DFT results

At the DFT (LDA) level, NbPtSTe3 (P3m1) shows a DOS within ~0.2 eV of EF of 0.760 states/eV per atom.
According to PET-OMat-S (machine-learned potential), Mg2Fe3In (R-3m) has a bulk elastic modulus of 85 GPa.
According to optPBE-vdW, MgY5Mn3Ni3 (Imm2) has a DOS within ~0.4 eV of EF of 1.229 states/eV per atom, a degree of spin polarisation around EF of -51.20 % and a maximum atom-resolved spin moment of 3.253 μB.
According to DFT-PBEsol, anti-CdCl2-type diyttrium carbide (+0.75% equibiaxial strain in (10-10)) has a cell volume per atom of 22.5 Å^3/atom. In experiments on unstrained Y2C (R-3m), the volume is 22.71 Å³/atom (diffraction).
At the DFT-PBEsol level, V7Si (I4/mmm) shows a cell volume per atom of 12.8 Å^3/atom.
According to DFT-PBEsol, BaCaMo2O8 (I-4) (remark: without LO-TO splitting) has a highest phonon wavenumber at q = 0 (without LO–TO splitting) of 885 cm⁻¹.
According to DFT-PBEsol, Ti3Co3Cu4 (P3m1) has a DOS within ~0.2 eV of EF of 0.965 states/eV per atom, a degree of spin polarisation around EF of -29.42 % and a maximum atom-resolved spin moment of 1.620 μB.
At the PBEsol+DMFT level, TaMnNi2 (P4/mmm) shows a largest long-lived d-shell local moment in the paramagnetic state of 1.346 μB, a largest instantaneous d-shell moment m_inst of 2.279 μB and a quasiparticle mass enhancement of 2.510.
At the GAM level, HgAl2Po4 (I-4) shows a cell volume per atom of 39.8 Å^3/atom.
At the DFT-PBEsol level, MnPdNi (C2/m) (at 2.5 GPa) shows a cell volume per atom of 12.6 Å^3/atom.
At the DFT-PBEsol level, In2AlAs3 (I4/mmm) (fixed In2GaAs3 cell) shows a DOS within ~0.2 eV of EF of 0.506 states/eV per atom.
At the DD-RSH-CAM level, TlNaBi2Ti4O12 (Amm2) shows a calculated minimum direct energy gap of 3.760 eV.
At the DFT-PBEsol level, CdCoF5 (Immm) (treated as non-magnetic) shows a DOS within ~0.4 eV of EF of 0.873 states/eV per atom.
According to DFT-HSE06, TiRuRhAl (F-43m) (-2.4% equibiaxial strain in (110)) (remark: doubtful) has a calculated Eg of 0.29 eV.
According to DFT-r2SCAN, RhIn3 (Cmcm) (at 4 GPa) has a ρ_calc of 9.309 g/cc, an average nearest-neighbor distance ⟨dNN⟩ of 2.740 Å and a minimum distance from Rh to any other atom of 2.728 Å.
According to DFT-r2SCAN, Ba2RuBiO6 (Fm-3m) (remark: not the ground state) has a formation energy from the elements of -2.08 eV/atom.